Calculated properties

Sr2CuAuAs2 (Pmmn)
functional: r2SCAN+rVV10
atomic volume: 23.2 Å³ per atom

antifluorite rubidium sulfide (Fm-3m)
functional: PBE
atomic volume: 40.0 Å³ per atom
experimental value: volume 37.31 Å³/atom (diffraction)

iron telluride (FeTe) (Amm2)
functional: r2SCAN
atomic volume: 21.6 Å³ per atom
experimental value: FeTe (P63/mmc): volume 17.67 Å³/atom (diffraction)

CaEu4N3 (R3m)
functional: r2SCAN
atomic volume: 22.5 Å³ per atom

Cs2CuF6 (I4/mmm)
functional: r2SCAN
atomic volume: 19.8 Å³ per atom
experimental value: Cs2CuF6 (Fm-3m): volume 19.41 Å³/atom (diffraction)

Fr<sub>2</sub>RbHgF<sub>5</sub> (Pmc2<sub>1</sub>)
functional: r2SCAN
atomic volume: 23.9 Å³ per atom

SiB<sub>5</sub>C (C2/m)
functional: PBE
atomic volume: 8.9 Å³ per atom

TaS<sub>4</sub> (P2/m)
functional: r2SCAN+rVV10
atomic volume: 22.4 Å³ per atom

K<sub>4</sub>BeAs<sub>2</sub> (R-3m)
functional: r2SCAN+rVV10
atomic volume: 33.7 Å³ per atom
experimental value: volume 34.33 Å³/atom (diffraction)

Rb<sub>2</sub>VOF<sub>4</sub> (P4mm)
functional: r2SCAN
atomic volume: 18.7 Å³ per atom

WMnMg2O6 (R3)
functional: HSE06
atomic volume: 10.9 Å³ per atom

Y2MnFeO6 (P21/c)
functional: r2SCAN
atomic volume: 11.2 Å³ per atom

PClF<sub>2</sub> (Pnma)
functional: r2SCAN+D4
atomic volume: 20.8 Å³ per atom

Cs3InSn4 (Cmcm)
functional: r2SCAN
atomic volume: 49.2 Å³ per atom

Mg<sub>3</sub>Zn<sub>2</sub>BeN<sub>4</sub> (I2<sub>1</sub>2<sub>1</sub>2<sub>1</sub>)
functional: HSE06
atomic volume: 11.0 Å³ per atom

RbFeF3 (I4/mcm)
functional: r2SCAN
atomic volume: 14.4 Å³ per atom

vanadium(III) bromide (VBr<sub>3</sub>) (C2/m)
functional: r2SCAN+U
atomic volume: 29.6 Å³ per atom

Cs<sub>12</sub>Ag<sub>6</sub>F<sub>19</sub> (P1)
functional: r2SCAN
atomic volume: 23.1 Å³ per atom

thorium nitride bromide (ThNBr) (P4/nmm)
functional: r2SCAN+D4
atomic volume: 21.5 Å³ per atom

ZrSiH (Cmcm)
functional: PBE
atomic volume: 12.4 Å³ per atom

indium monosulfide (InS) (R-3m)
functional: r2SCAN
atomic volume: 23.8 Å³ per atom
experimental value: InS (Pnnm): volume 23.29 Å³/atom (diffraction)

Sr<sub>2</sub>H<sub>3</sub>I (P-3m1)
functional: r2SCAN
atomic volume: 19.9 Å³ per atom

CaAgVO<sub>4</sub> (Fdd2)
functional: r2SCAN+U
atomic volume: 14.1 Å³ per atom
experimental value: CaAgVO4 (Pnma): volume 13.83 Å³/atom (diffraction)

VCoB<sub>8</sub> (P2/m)
functional: r2SCAN
atomic volume: 7.4 Å³ per atom